Calculated properties

## zincblende BP, (001) plane strained biaxially by -1.5%
GFN1-xTB (tight binding) results
calculated band gap: 1.92 eV
experimental value: unstrained BP (zinc blende, F-43m): band gap 2.0 eV

## Li2AlZn in Pmma, no. 51, superlattice period 2 + 2
DFT (PBEsol) results
calculated band gap: 0.00 eV

## MgZnSSe in Pmm2, no. 25
GLLB-SC results
calculated band gap: 3.75 eV

## bcc Hf
optB86b-vdW results
calculated band gap: 0.00 eV
experimental value: Hf (P63/mmc): band gap 0 eV (a metal, no gap)

## zinc-blende GaP in F-43m, +0.8% biaxial strain in the (001) plane
r2SCAN meta-GGA results
calculated band gap: 1.72 eV
experimental value: unstrained GaP (zinc blende, F-43m): band gap 2.26 eV (indirect)

## B3 AlAs, ε_biax = -2.25% in the (001) plane, all other strains zero
GW (G₀W₀@PBE) results
calculated band gap: 1.88 eV
experimental value: unstrained AlAs (F-43m): band gap 2.16 eV (298 K)

## Li3Sb in Fm-3m, at 3 GPa
r2SCAN meta-GGA results
calculated band gap: 1.19 eV
experimental value: Li3Sb (β, Fm-3m) at ambient pressure: band gap 1.25 eV

## TiWVC in P63mc, no. 186
DFT-LDA results
calculated band gap: 0.00 eV

## B3N2P in I-4m2
HSE06@PBE results
calculated band gap: 2.15 eV

## cubic AlP, ε_biax = +3% in the (001) plane, all other strains zero
HSE06@PBE results
calculated band gap: 2.21 eV
experimental value: unstrained AlP (zincblende, F-43m): band gap 2.45 eV (298 K, indirect)

## LiI in Fm-3m, no. 225
PBE+D3 results
calculated band gap: 4.37 eV
experimental value: band gap 6.1 eV (rock salt, mostly low-temperature values)

## galena (PbS)
GW (G₀W₀@PBE) results
calculated band gap: 0.61 eV
experimental value: band gap 0.42 eV (NaCl type, 300 K, direct)

## antifluorite K2Se
PBEsol+SOC results
calculated band gap: 2.01 eV

## osbornite (TiN), +0.8% axial strain in the [111] direction
r2SCAN meta-GGA results
calculated band gap: 0.00 eV
experimental value: unstrained TiN (rock-salt (B1), Fm-3m): band gap 0 eV (a metal, no gap)

## fluorite-type BaF2
HSE06@PBE results
calculated band gap: 8.96 eV
experimental value: band gap 10.59 eV

## CaTiO3 in R-3, no. 148
optB88-vdW results
calculated band gap: 3.66 eV
experimental value: CaTiO3 (orthorhombic, Pnma): band gap 3.6 eV

## CoCu2Al in P4/mmm
DFT (PBE) results
calculated band gap: 0.00 eV

## C11b Hf2Cu
DFT (PBE) results
calculated band gap: 0.00 eV

## HfNiGe in F-43m, no. 216
vdW-DF-cx results
calculated band gap: 0.63 eV

## KYO2 in R-3m, no. 166
HSE06 hybrid DFT results
calculated band gap: 5.60 eV

## Hf2N2S in P-3m1, at 12 GPa
rev-vdW-DF2 results
calculated band gap: 0.93 eV

## vacancy-ordered double perovskite Cs2TiCl6, (001) plane strained biaxially by +1.6%
r2SCAN meta-GGA results
calculated band gap: 2.56 eV
experimental value: Cs2TiCl6 (Fm-3m): optical gap 2.54 eV (film, optical absorption onset)

## diamond-cubic Ge in Fd-3m, no. 227, P = 2 GPa
DFT-LDA results
remark: doubtful: the gap is so narrow that the bands may be crossed or inverted
calculated band gap: 0.05 eV

## alpha-GeTe, ε_biax = +1.5% in the (0001) plane, all other strains zero
PBE0@PBE results
calculated band gap: 1.38 eV
experimental value: unstrained GeTe (R3m): optical gap 0.5 eV

## B2AsSb in P-4m2, no. 115, P = 12 GPa
PBEsol+D3(BJ) results
calculated band gap: 0.63 eV

## cubic perovskite KMgF3, P = 9 GPa
HSE06@PBE results
calculated band gap: 10.34 eV

## zincblende BeSe in F-43m, no. 216, P = 12 GPa
DFT (PBE) results
calculated band gap: 3.18 eV
experimental value: BeSe (F-43m) at ambient pressure: band gap 4.2 eV

## 3C-SiC in F-43m, no. 216, -2% axial strain in the [110] direction
PBE0 results
calculated band gap: 2.77 eV
experimental value: unstrained SiC (cubic, F-43m): band gap 2.39 eV (300 K)

## K3AuO in Pm-3m, no. 221, (001) plane strained biaxially by -0.5%
PBE0@PBE results
calculated band gap: 2.59 eV

## SrMgO2 in P4/mmm
PBE0@PBE results
calculated band gap: 4.18 eV

## Bi-V
rSCAN results
calculated band gap: 0.00 eV
experimental value: Bi (phase not stated): band gap 0.8 eV (monolayer, planar honeycomb bonded to SiC(0001), topologically nontrivial gap)

## half-Heusler TiPdGe, P = 10 GPa
GW (G₀W₀@PBE) results
calculated band gap: 0.90 eV